Simulation summary

Task: estimate the PBEsol result for a free-standing 2D crystal of monoclinic TaWS<sub>2</sub>Se<sub>2</sub> (space group Pm, monoclinic) (1-layer slab).
Answer: theoretical VBM–CBM gap 0.00 eV

Task: estimate the PBEsol result for the tetragonal BaClBr(100) surface (space group P4/nmm, tetragonal) (12.3 Å thick film).
Answer: theoretical VBM–CBM gap 4.60 eV

Task: estimate the HSE06@PBE result for the cubic CaCl<sub>2</sub>(111) surface (space group Fm-3m, cubic) (11.5 Å thick film).
Answer: theoretical VBM–CBM gap 6.48 eV
Experimentally, bulk CaCl2 (Pnnm) has a band gap of 10.5 eV (single crystal, XPS and quantum yield).

Q: What does PBE+D3(BJ) give for the (010) surface of Ga3PAsSb (space group Cm) (6.2 Å film)?
A: The theoretical VBM–CBM gap is 0.30 eV.

Q: What does HSE06@PBE give for the B3 ZnO(110) surface (9.7 Å thick film)?
A: The theoretical VBM–CBM gap is 2.78 eV.
In experiments on bulk ZnO (zinc blende, F-43m), the band gap is 3.27 eV.

Task: estimate the PBE result for the TiAl3-type TaGa<sub>3</sub>(100) surface (7.7 Å thick film).
Answer: theoretical VBM–CBM gap 0.00 eV

Q: What does HSE06 give for HfSnSi2O8 (space group P1)?
A: The theoretical VBM–CBM gap is 5.08 eV.

Q: What does HSE06@PBE give for the rosiaite-type SrSb<sub>2</sub>O<sub>6</sub>(10-11) surface (10.5 Å thick film)?
A: The theoretical VBM–CBM gap is 3.91 eV.
As measured, bulk SrSb2O6 (P-31m) has a band gap of 5.0 eV (powder, optical).